First-principles data

InCuO (Aem2, No. 39); revPBE; formation energy: -0.36 eV/atom
GaBP₂ (P3m1, No. 156), +2% uniaxial strain along [0001], other dimensions held; SCAN; theoretical smallest direct gap: 1.406 eV
MgCd₃S₂Se₂ (P3m1, No. 156); DFT (PBEsol); hole mass (harmonic mean over directions): 0.342 m_e; shear modulus (Hill average): 15.77 GPa; Young's modulus (Hill average): 43.22 GPa; elastic constant C11: 78.13 GPa; elastic constant C12: 47.47 GPa
cotunnite-type SrH₂, -1.2% biaxial strain in the (001) plane; DFT (PBE); lattice constant a: 6.288 Å; lattice constant b: 3.813 Å; lattice constant c: 7.357 Å; density: 3.375 g/cm³; mean distance to the nearest neighbour: 2.473 Å; shortest distance from H to its first shell of neighbours: 2.416 Å; vs observed: SrH2 (Pnma): a = 6.361, b = 3.857, c = 7.303 Å (293 K, diffraction, on the paper's own axes); unstrained SrH2 (distorted PbCl2 type, Pnma): density = 3.27 g/cm³